First-principles data

tetragonal palladium(II) sulfide | PBEsol | formation energy: -0.4 eV per atom; vs experiment: formation enthalpy -75 kJ/mol (298 K, thermochemical tables)
Ag2 Br1 Cl3 (space group Pm), two-dimensional (2D) nanosheet, 1L | rVV10 | formation energy: -0.4 eV per atom